Task: estimate the DFT-PBEsol result for CuGaCd (Pmmm, #47) (biaxially strained by -2.25% in the (001) plane, cell otherwise fixed).
Answer: density of states within about 0.2 eV of the Fermi level 0.299 states/eV per atom and mean Fermi velocity 10.57 10⁵ m/s

Q: What does DFT-r2SCAN give for D022 niobium trialuminide (under uniaxial strain of +2.4% in the [001] direction)?
A: The density of states within about 0.2 eV of the Fermi level is 0.122 states/eV per atom, the energy relative to the unstrained cell is 7.565 meV/atom and the uniaxial stress, positive in tension is 6.420 GPa.

Q: What does DFT-PBE give for rock-salt titanium nitride (Fm-3m, #225) ((001) in-plane biaxial strain of +2.25%)?
A: The density of states within about 0.2 eV of the Fermi level is 0.449 states/eV per atom, the mean Fermi velocity is 6.699 10⁵ m/s, the energy relative to the unstrained cell is 17.47 meV/atom and the mean in-plane stress, positive in tension is 12.65 GPa.

Q: What does DFT-PBEsol give for orthorhombic platinum silicide (Pnma, #62)?
A: The density of states within about 0.2 eV of the Fermi level is 0.235 states/eV per atom.

Q: What does DFT-PBE give for iron platinum (Pm-3m, #221) (remark: not the ground state)?
A: The density of states within about 0.2 eV of the Fermi level is 1.340 states/eV per atom, the mean Fermi velocity is 3.081 10⁵ m/s, the spin polarisation near the Fermi level is -81.30 % and the largest spin moment on one atom is 3.021 μB.
When FePt (P4/mmm) is measured, the ordered moment is 2.8 μB (for Fe, by neutron diffraction, on a bulk sample).

Q: What does DFT-r2SCAN give for InAuSb2 (P-4m2, #115)?
A: The density of states within about 0.2 eV of the Fermi level is 0.483 states/eV per atom, the mean Fermi velocity is 6.983 10⁵ m/s, the shear modulus (Hill average) is 8.11 GPa, the Young's modulus (Hill average) is 23.15 GPa, the elastic constant C11 is 74.30 GPa and the elastic constant C12 is 35.46 GPa.

Task: estimate the DFT-r2SCAN result for Ti2BiAlO6 (P4/mmm) (remark: doubtful).
Answer: density of states within about 0.2 eV of the Fermi level 0.056 states/eV per atom

Q: What does revTPSS give for Al4TeSeP2 (Fmm2, #42)?
A: The density of states within about 0.2 eV of the Fermi level is 0.313 states/eV per atom.

Task: estimate the DFT-r2SCAN result for MnCo6Pt (P4/mmm) (+1.5% biaxial strain in the (100) plane) (remark: doubtful: the average over energy may be far from the value at the Fermi level itself, and can even change the other way).
Answer: density of states within about 0.2 eV of the Fermi level 0.823 states/eV per atom and spin polarisation near the Fermi level -63.79 %

Q: What does PBE+D3(BJ) give for ZnO (P4/nmm) (remark: doubtful)?
A: The density of states within about 0.2 eV of the Fermi level is 0.051 states/eV per atom.

Q: What does DFT (LDA) give for RuRh (C2) (+1% biaxial strain in the (010) plane)?
A: The density of states within about 0.2 eV of the Fermi level is 1.001 states/eV per atom.

Q: What does DFT (LDA) give for purple plague (AuAl2) (Fm-3m) (at 1.5 GPa)?
A: The density of states within about 0.2 eV of the Fermi level is 0.301 states/eV per atom and the mean Fermi velocity is 10.93 10⁵ m/s.

Q: What does DFT-PBE give for corundum-type vanadium sesquioxide (under uniaxial strain of +2% in the [1-100] direction)?
A: The density of states within about 0.2 eV of the Fermi level is 0.957 states/eV per atom, the largest spin moment on one atom is 1.101 μB, the energy relative to the unstrained cell is 2.303 meV/atom and the uniaxial stress, positive in tension is 3.812 GPa.
Measurements on unstrained V2O3 (R-3c) find an ordered moment of 1.2 μB (for V).

Q: What does AM05 give for Fe5Co3 (Im-3m)?
A: The density of states within about 0.2 eV of the Fermi level is 0.445 states/eV per atom, the spin polarisation near the Fermi level is -26.20 % and the largest spin moment on one atom is 2.690 μB.

Q: What does DFT-PBEsol give for gamma-titanium aluminide?
A: The density of states within about 0.2 eV of the Fermi level is 0.899 states/eV per atom and the mean Fermi velocity is 3.733 10⁵ m/s.

Q: What does DFT-PBE give for cobalt monosilicide (P63/mmc, #194) (NiAs-type before relaxation)?
A: The density of states within about 0.2 eV of the Fermi level is 0.493 states/eV per atom and the mean Fermi velocity is 5.318 10⁵ m/s.

Q: What does LDA (VWN) give for NbNiSi (F-43m, #216) ((111) in-plane biaxial strain of -0.75%)?
A: The density of states within about 0.2 eV of the Fermi level is 0.892 states/eV per atom and the mean Fermi velocity is 3.240 10⁵ m/s.

Task: estimate the DFT-PBEsol result for LaRu2As2 (I4/mmm, #139).
Answer: density of states within about 0.2 eV of the Fermi level 0.494 states/eV per atom, Drude plasma energy (mean over directions) 3.752 eV, Drude plasma energy (in the basal plane) 2.718 eV, Drude plasma energy (along c) 5.240 eV, resistivity times mean free path, ρλ (mean over directions) 17.92 10⁻¹⁶ Ω m² and resistivity times mean free path, ρλ (in the basal plane) 31.47 10⁻¹⁶ Ω m²

Task: estimate the PBE+D3(BJ) result for NbSTe (P-6m2).
Answer: density of states within about 0.2 eV of the Fermi level 1.160 states/eV per atom

Q: What does DFT-PBE give for LaRu3SiSb (P-6m2, #187)?
A: The density of states within about 0.2 eV of the Fermi level is 0.858 states/eV per atom.

Q: What does DFT-PBE give for a free-standing 2D crystal of molybdenum ditelluride (uniaxial strain of +1% in the sheet plane, transverse to the shortest primitive vector) (remark: doubtful)?
A: The density of states within about 0.2 eV of the Fermi level is 0.222 states/eV per atom.

Q: What does DFT (LDA) give for Na3In (Fm-3m)?
A: The density of states within about 0.2 eV of the Fermi level is 0.540 states/eV per atom and the mean Fermi velocity is 6.610 10⁵ m/s.

Q: What does DFT-PBE give for L12 LiAu3 (remark: doubtful)?
A: The density of states within about 0.2 eV of the Fermi level is 0.274 states/eV per atom.

Task: estimate the DFT-PBEsol result for Pt6GeSi2 (P-62m, #189) (-3% uniaxial deformation along [11-20], cell otherwise fixed).
Answer: density of states within about 0.2 eV of the Fermi level 0.204 states/eV per atom, energy relative to the unstrained cell 12.07 meV/atom and uniaxial stress, positive in tension -8.981 GPa

Task: estimate the DFT-PBEsol result for Co2OTe (P3m1, #156).
Answer: density of states within about 0.2 eV of the Fermi level 0.712 states/eV per atom, mean Fermi velocity 1.873 10⁵ m/s, spin polarisation near the Fermi level -29.18 % and largest spin moment on one atom 2.075 μB

Q: What does DFT-r2SCAN give for L12 NbCo3 (Pm-3m)?
A: The density of states within about 0.2 eV of the Fermi level is 0.749 states/eV per atom, the mean Fermi velocity is 3.045 10⁵ m/s, the shear modulus (Hill average) is 145.1 GPa, the Young's modulus (Hill average) is 366.4 GPa, the elastic constant C11 is 402.5 GPa and the elastic constant C12 is 184.9 GPa.

Q: What does DFT (LDA) give for HfNb3 (P4/mmm)?
A: The density of states within about 0.2 eV of the Fermi level is 1.514 states/eV per atom and the mean Fermi velocity is 4.140 10⁵ m/s.

Q: What does DFT-PBEsol give for BaAl4 (I4/mmm) (at 2 GPa)?
A: The density of states within about 0.2 eV of the Fermi level is 0.262 states/eV per atom.

Q: What does DFT-r2SCAN give for CoFe2 (Fmmm, #69) ((001) in-plane biaxial strain of -3%)?
A: The density of states within about 0.2 eV of the Fermi level is 0.415 states/eV per atom, the mean Fermi velocity is 5.566 10⁵ m/s, the spin polarisation near the Fermi level is -38.41 % and the largest spin moment on one atom is 2.679 μB.

Q: What does revPBE give for ordered Pd2Si0.5Ge0.5 (P-6m2, #187)?
A: The density of states within about 0.2 eV of the Fermi level is 0.474 states/eV per atom.

Task: estimate the DFT-r2SCAN result for NbZr2O6 (P-3m1, #164) ((0001) in-plane biaxial strain of +2.4%) (remark: doubtful: the average over energy may be far from the value at the Fermi level itself, and can even change the other way).
Answer: density of states within about 0.2 eV of the Fermi level 0.684 states/eV per atom

Q: What does r²SCAN+rVV10 give for MnFePt3Ni3 (P-4m2, #115)?
A: The density of states within about 0.2 eV of the Fermi level is 0.462 states/eV per atom, the spin polarisation near the Fermi level is -35.08 % and the largest spin moment on one atom is 3.780 μB.